Compound, Symmetry, System, Functional, Remark, Result, observed
SiF4, -, sheet, PET-OMat-S (machine-learned potential), -, lowest optical phonon at the zone centre (negative if imaginary) 147.8 cm⁻¹, -
Ga2B2N3P, P3m1, -, PET-OMat-S (machine-learned potential), -, elastic constant C11 199.5 GPa; elastic constant C12 219.1 GPa; elastic constant C13 73.47 GPa; elastic constant C33 451.2 GPa; elastic constant C44 19.79 GPa, -
SnS, Pnma, +1% uniaxial strain parallel to [001], GGA-PBEsol, -, computed smallest direct gap 0.776 eV, "unstrained SnS (orthorhombic, Pnma): smallest direct gap 1.3 eV (approximate)"
V2WMoS8, P-6m2, -0.75% equibiaxial strain in (0001), RPBE, -, magnetic moment 0.13 μB/atom, -
AuNiSn2, P-6m2, -, GGA-PBE, -, formation energy -0.22 eV/atom, -
AuCuAl, P3m1, pressure: 9 GPa, revTPSS, -, density of states within about 0.2 eV of the Fermi level 0.286 states/eV per atom; mean Fermi velocity 9.081 10⁵ m/s, -
NaCl-type ScBi, -, -, GGA-PBE, without LO-TO splitting, highest zone-center phonon 183 cm-1, -
FeCoPdCu, Pmmm, +3% equibiaxial strain in (001), EAM (force field), doubtful: it relaxed to a cell whose proportions differ from the given one's by over 8%, volume 12.7 Å³/atom, -
Mo2SeS3, -, "sheet, +2.4% uniaxial strain along a shortest lattice vector", GLLB-SC, doubtful, hole mass (harmonic mean over directions) 0.567 m_e, -
alpha-Ti, P6_3/mmc, -, r²SCAN, -, bulk modulus 118 GPa, "bulk modulus 106.4 GPa (polycrystal, 293 K, resonant ultrasound spectroscopy)"
MgSnO2, P4/nmm, -, SevenNet-l3i5+D3(BJ) (machine-learned potential), -, formation energy -1.85 eV/atom, -
TiSeTe, P-3m1, -, GGA-PBE, doubtful: it includes the strain energy of another functional's geometry, formation energy -0.81 eV/atom, -